First-principles data

PET-OMat-S (machine-learned potential) gives Ge2 Ni1 Pt1 (P4mm, #99) a volume per atom of 15.0 Å³/atom.

PBEsol gives neutral hydrogen at an interstitial site in ordered PbZr0.5Ti0.5O3 (Pm, #6) (30-atom cell) (remark: doubtful) a cell spin magnetic moment of 0.333 μB and a largest atomic spin magnetic moment of 0.137 μB.

PBE gives the (110) surface of TiTaNbC3 (I4mm) (6.7 Å film) an average nearest-neighbor distance of 2.139 angstrom, a geometric slab thickness excluding atomic radii of 4.576 angstrom and a minimum distance between any two atoms of 2.083 angstrom.

rev-vdW-DF2 predicts that Br1 Cd1 I3 Sn1 (Cm, #8) has a hole eff. mass (directional harmonic avg.) of 0.942 m₀.

PBEsol predicts that the ordered Mg0.5Cd0.5Te (11-20) surface (R3m, #160) (4.6 Å film) has a valence band maximum below the vacuum level of 5.69 eV.

LDA gives the Co1 Fe2 Ni1 (100) surface (Imm2, #44) (4.9 Å film) a work function φ of 4.22 eV.

HSE06@PBE predicts that a two-dimensional (2D) nanosheet of 3R-molybdenum diselenide (5 layers) has a theoretical energy band gap of 1.19 eV. Measurements on MoSe2 (3-layer polytype, R3m) find an optical gap of 1.4 eV (nanostructure, 2 layers, 4 K, photoluminescence).

PBE predicts that indium substituting for tin (site 3 of 5) in ordered Sn0.5Ge0.4Si0.1 (Cm, #8) (1 in 15) has a density of states N(E) averaged over approximately E_F ± 0.4 eV of 0.108 states/eV per atom.

PBEsol gives Mg4SSe3 (Pm) a lattice parameter a of 6.688 angstrom, a unit-cell edge length b of 4.168 angstrom and a cell length c of 7.226 angstrom.

PBEsol predicts that the copper (110) surface (6.3 Å film) has an average nearest-neighbor distance of 2.454 angstrom, a geometric slab thickness excluding atomic radii of 4.883 angstrom and a minimum distance between any two atoms of 2.441 angstrom.

PBE predicts that HfSi4C5 (Imm2) has a volume per atom of 11.5 Å³/atom.

PBEsol predicts that a neutral germanium-on-platinum antisite defect (next to 4 Ge and 2 Si) in ordered PtGe0.5Si0.5 (P4mm, #99) (32-atom cell, from the pure elements) has a ΔE_f of 3.51 eV.

RPBE gives Si8 Ta2 Ti1 V1 (Cm, #8) a density of states N(E) averaged over approximately E_F ± 0.4 eV of 0.469 states/eV per atom.

PBEsol gives CuCoTiO4 (Imma) a lattice parameter a of 5.800 angstrom, a unit-cell edge length b of 5.915 angstrom and a cell length c of 8.040 angstrom.

r2SCAN gives the omega-phase titanium (11-20) surface (11.4 Å film) a work function φ of 4.50 eV. Measurements on Ti (P63/mmc) find a work function of 4.14 eV (mean of literature values, contact potential).

PBE+D3(BJ) gives bromine substituting for sulfur (site 2 of 3) in ordered GaSe0.625S0.375 (P1, #1) (1 in 6) a substitution energy E_sub of 1.13 eV.

PBE gives a neutral nitrogen interstitial in ordered Zr0.6Ti0.4N (R-3m, #166) (40-atom cell, from the pure elements) a ΔE_f of 3.55 eV.

LDA gives In substituting for Cd in chalcopyrite CdGeP2 (I-42d) (12.5% In) a theoretical max. energy gap near E_F of 0.747 eV and a theoretical occupied-unoccupied gap of 0.000 eV. Measurements on CdGeP2 (chalcopyrite, I-42d) find a band gap of 1.72 eV (300 K, direct, undoped).

r2SCAN predicts that Cd substituting for Mg in Mg4SnSiO8 (F-43m) (1 in 8) (remark: doubtful) has a substitution energy E_sub of 4.31 eV.

PBE gives the L10 NiCu (110) surface (P4/mmm, #123) (5.2 Å film) (remark: doubtful: it includes the strain energy of another functional's geometry) a surface energy γ of 1.92 J/m2.

r2SCAN+SOC gives HfTaNbC3 (Imm2) a density of states N(E) averaged over approximately E_F ± 0.2 eV of 0.280 states/eV per atom.

PBEsol predicts that a (110) thin film of nickel monoaluminide (about 8 Å thick, with Ti for the outermost Al) has an average nearest-neighbor distance of 2.456 angstrom, a thickness t measured between outermost atomic centres of 6.459 angstrom and a substituent–host nearest-neighbor distance in the film of 2.500 angstrom.

PBEsol predicts that PdNiBi2 (P-3m1) has a lowest q = 0 optical phonon frequency ν_opt (minus sign if imaginary) of 94.93 1/cm.

PBE gives Al1 Ti5 (P-62m, #189) a volume per atom of 16.9 Å³/atom.

PBE gives ordered Hf0.5Zr0.5SiSe0.5S0.5 (P4mm, #99) a lattice parameter a of 3.541 angstrom, a cell length c of 8.604 angstrom, a mass density of 6.724 g/cm³, an average nearest-neighbor distance of 2.639 angstrom, an average distance from S to its 5 nearest neighbors of 2.801 angstrom and an average distance from Se to its 5 nearest neighbors of 2.827 angstrom.

PBE gives ordered TiGa0.5Al0.5 (Cmmm, #65) a density of states N(E) averaged over approximately E_F ± 0.4 eV of 0.826 states/eV per atom.

AM05 gives the Co1 Mo1 (101) surface (P4/mmm, #123) (12.8 Å film) a work function φ of 4.73 eV.

SevenNet-l3i5 (machine-learned potential) gives germanium substituting for arsenic (next to 1 Al and 3 In) in Al4 As2 In3 P5 (P1, #1) (1 in 4) a substitution energy E_sub of 0.90 eV.

PBEsol gives a neutral Si-on-Mg antisite (next to 8 Li, 2 Mg and 4 Si) in Li2MgSi (P-43m) (32-atom cell, from the pure elements) a ΔE_f of 1.34 eV.

HSE06 predicts that the (11-20) surface of wurtzite InN (P63mc) (7.0 Å film) has a theoretical min. direct gap of 1.425 eV. In experiments on bulk InN (wurtzite, P63mc), the band gap is 0.7 eV (298 K, approximate).

PBEsol predicts that gahnite (zinc aluminate) has a lattice parameter a of 8.112 angstrom. In experiments on it, a = 8.086 Å (spinel, X-ray diffraction).

PBEsol gives a sheet of SnPtSe3S (remark: doubtful: it includes the strain energy of another functional's geometry) a mixing enthalpy ΔH_mix with respect to SnPtS4 and SnPtSe4 in the same 2D structure of 10.43 meV/atom.